Computed values

At the DFT-PBE level, monoclinic BaNCTeCl (space group #11) (+1.2% biaxial strain in the (100) plane) (remark: doubtful) shows a hole mass (harmonic mean over directions) of 1.743 m_e.
At the DFT-PBE level, orthorhombic NaAgH2S2 (space group #49) shows a lattice constant a of 5.397 Å, a lattice constant b of 6.404 Å, a lattice constant c of 7.155 Å, a density of 2.646 g/cm³ and a mean distance to the nearest neighbour of 1.821 Å.
According to r2SCAN+D3(BJ), SnSe2 (space group Ibam) (+1.5% uniaxial strain along [100]) has a longest distance from Se to its first shell of neighbours of 2.553 Å.
At the DFT-r2SCAN level, CdSnO2 (space group P4mm) (remark: doubtful: it includes the strain energy of another functional's geometry) shows a formation energy of -1.09 eV per atom.
According to CHGNet 0.3.0 (machine-learned potential), Nb (space group Im-3m) has a volume of 18.5 Å³ per atom. Experiment gives it a volume of 18.07 Å³/atom (diffraction).
According to RPBE, rhombohedral ScInO3 (space group #155) (remark: without LO-TO splitting) has a highest zone-center phonon of 574 cm⁻¹.
According to DFT-r2SCAN, TaN (space group I41md) (-0.5% biaxial strain in the (110) plane) has a lattice constant a of 2.898 Å, a lattice constant c of 10.19 Å, a density of 15.14 g/cm³, a mean distance to the nearest neighbour of 2.204 Å, a shortest distance from Ta to its first shell of neighbours of 2.204 Å and a longest distance from Ta to its first shell of neighbours of 2.246 Å. When unstrained TaN (hexagonal, P-62m) is measured, the density is 14.36 g/cm³ (theoretical (X-ray) density).
At the MS2 level, trigonal Zn3SeTe2 (space group #164) shows a calculated band gap of 0.00 eV.
According to DFT-PBEsol, B2 CoFe (-1% biaxial strain in the (001) plane) has a density of states within about 0.2 eV of the Fermi level of 0.770 states/eV per atom, a mean Fermi velocity of 3.659 10⁵ m/s, a spin polarisation near the Fermi level of -59.83 %, a largest spin moment on one atom of 2.695 μB, an energy relative to the unstrained cell of 1.918 meV/atom and a mean in-plane stress, positive in tension of -2.644 GPa. In the lab, unstrained Fe0.5Co0.5 (B2, Pm-3m) shows an ordered moment of 3 μB (for Fe, ordered alloy, approximate value, polarised neutron diffraction).
At the MACE-MPA-0+D3(BJ) (machine-learned potential) level, rhombohedral Zn2GeHfO6 (space group #146) shows a volume of 10.9 Å³ per atom.
At the HSE06@PBE level, cubic Al3GaN4 (space group #221) (+1.5% biaxial strain in the (001) plane) shows a calculated band gap of 2.92 eV. As measured, Al0.75Ga0.25N (alloy, wurtzite, P63mc) has a band gap of 5.25 eV (film, 300 K, deep-UV photoluminescence).
According to DFT-PBEsol, Si5Sn (space group R32) (remark: without LO-TO splitting) has a highest zone-center phonon of 310 cm⁻¹.
According to vdW-DF-C09, cubic SrB6 (space group #221) has a volume of 10.7 Å³ per atom.
According to DFT-PBEsol, Tl3AsS3 (space group R3m) (+1% biaxial strain in the (11-20) plane) has a lattice constant c of 7.044 Å, a density of 7.163 g/cm³, a mean distance to the nearest neighbour of 2.582 Å, a shortest distance from As to its first shell of neighbours of 2.270 Å, a longest distance from As to its first shell of neighbours of 2.274 Å and a strain normal to the (11-20) plane of -0.795 %. Experiment gives unstrained Tl3AsS3 (ellisite, R3m) a = 9.57, c = 6.99 Å (synthetic) and a density of 7.04 g/cm³ (X-ray density, X-ray diffraction).
At the DFT-PBEsol level, alpha-GeTe (space group #160) (-1.6% biaxial strain in the (0001) plane) shows a lowest optical phonon at the zone centre (negative if imaginary) of 95.48 cm⁻¹.
According to RPBE, a nanosheet of GeS has an ionization energy of 5.04 eV.
At the DFT-PBEsol level, tetragonal GaAl7As8 (space group #115) shows a volume of 22.8 Å³ per atom.
At the DFT-PBE level, rhombohedral H2TaNbO6 (space group #146) (remark: without LO-TO splitting) shows a highest zone-center phonon of 1264 cm⁻¹.
At the DFT-PBEsol level, cubic FeCl3 (space group #221) shows a volume of 25.7 Å³ per atom. As measured, FeCl3 (R-3) has a volume of 23.12 Å³/atom (diffraction).
At the HSE06@PBE level, hexagonal Zr3Sn3N8 (space group #174) (at 10 GPa) shows a calculated band gap of 2.11 eV.
At the DFT-PBEsol level, Hf4Zr3N7 (space group R-3m) (+1% uniaxial strain along [0001]) shows a density of states within about 0.4 eV of the Fermi level of 0.301 states/eV per atom, an energy relative to the unstrained cell of 1.205 meV/atom and a uniaxial stress, positive in tension of 3.400 GPa.
According to PET-OMat-S (machine-learned potential), tetragonal FeCl2 (space group #136) (-2.4% biaxial strain in the (001) plane) (remark: not the ground state) has an energy relative to the unstrained cell of 3.981 meV/atom and a mean in-plane stress, positive in tension of -1.269 GPa.
At the SevenNet-l3i5 (machine-learned potential) level, Pb2SnHfO6 (space group P4/mmm) shows a lowest optical phonon at the zone centre (negative if imaginary) of -101.5 cm⁻¹.
According to rev-vdW-DF2, trigonal ZrTiTe4 (space group #164) has a density of states within about 0.2 eV of the Fermi level of 0.404 states/eV per atom.
According to DFT-PBEsol, anatase HfO2 (space group #141) has a bulk modulus of 194 GPa. When HfO2 (PbCl2 type, Pnma) is measured, the bulk modulus is 340 GPa.
According to PW91, rhombohedral Ba2BiSbO6 (space group #148) has a calculated band gap of 1.95 eV.
At the PBE+D3(BJ) level, LiZr4N4Cl4 (space group R-3m) (+1.5% biaxial strain in the (0001) plane, other dimensions held) shows a calculated band gap of 0.00 eV.
According to DFT-r2SCAN, InAlSb2 (space group R3m) (-1% uniaxial strain along [0001]) has an electron effective mass of 0.05 electron masses.
At the DFT-PBEsol level, SiGe15 (space group P3m1) (-1% biaxial strain in the (0001) plane) (remark: doubtful) shows an energy relative to the unstrained cell of 2.327 meV/atom.
According to PET-OMAD-S (machine-learned potential), hexagonal Cs (space group #194) (remark: without LO-TO splitting) has a highest zone-center phonon of 59 cm⁻¹.
According to WC, orthorhombic Ru3Co5 (space group #25) has a density of states within about 0.2 eV of the Fermi level of 1.201 states/eV per atom, a spin polarisation near the Fermi level of -3.74 % and a largest spin moment on one atom of 1.614 μB.
At the r2SCAN+D4 level, 6H-SiC (space group P63mc) (-1.2% biaxial strain in the (11-20) plane) shows an electron effective mass of 0.44 electron masses. Experiment gives unstrained SiC (6H, P63mc) an electron mass of 0.69 m_e.